1. La3AgSiS7 (#173): HSE06@PBE theoretical electronic band gap 3.4 eV
2. HfTi3AlN3 (#164): HSE06 hybrid DFT theoretical electronic band gap 0.0 eV
3. Sc2Se2Te, sheet: revPBE theoretical electronic band gap 1.0 eV
4. ferroelectric LiNbO3 (#161): HSE06@PBE theoretical electronic band gap 5.5 eV; vs experiment: optical gap 3.8 eV (optical absorption)
5. TiPtS4 (P2/m): rev-vdW-DF2 theoretical electronic band gap 0.2 eV
6. Zn3S2Se (#44), -1% biaxial strain in the (010) plane: GLLB-SC theoretical electronic band gap 3.1 eV
7. MnFe2Si (Fm-3m), +2% uniaxial strain along [111], other dimensions held: DFT-LDA theoretical electronic band gap 0.0 eV
8. SiGe (#164), +2.4% biaxial strain in the (0001) plane: WC theoretical electronic band gap 0.0 eV; vs experiment: Si0.5Ge0.5 (alloy, amorphous): optical gap 1.43 eV (film, hydrogenated a-Si,Ge:H, about 50 at.% Ge, magnetron sputtered, Tauc plot)
9. HfNiSi (#216), -2.25% biaxial strain in the (001) plane: GW (G0W0@PBE) theoretical electronic band gap 1.2 eV
10. MoSn2S6 (C2/m), +1% uniaxial strain along [100]: r2SCAN+rVV10 theoretical electronic band gap 0.0 eV
11. tetragonal GeO2, at 6 GPa: GW (G0W0@PBE) theoretical electronic band gap 4.0 eV; vs experiment: GeO2 (rutile, P42/mnm) at ambient pressure: band gap 4.68 eV (10 K, optical absorption)
12. rock salt LaS, at 0.5 GPa: PBE+SOC theoretical electronic band gap 0.0 eV; vs experiment: LaS (Fm-3m) at ambient pressure: band gap 0 eV (a metal, no gap)
13. Sc3YIn2Ga3N9 (#157), on the lattice of Sc3YIn2Al3N9: DFT (PBEsol) theoretical electronic band gap 1.8 eV
14. cubic PbHfO3 (#221): DFT (PBE) theoretical electronic band gap 2.4 eV; vs experiment: PbHfO3 (perovskite, Pbam): band gap 3.4 eV (optical measurement)
15. cubic ZrO2 (#225), at 2.5 GPa: GW (G0W0@LDA) theoretical electronic band gap 5.0 eV; vs experiment: ZrO2 (cubic fluorite, Fm-3m) at ambient pressure: band gap 5.8 eV (indirect)
16. GaAl2BN4 (Pmm2): HSE06@PBE theoretical electronic band gap 3.2 eV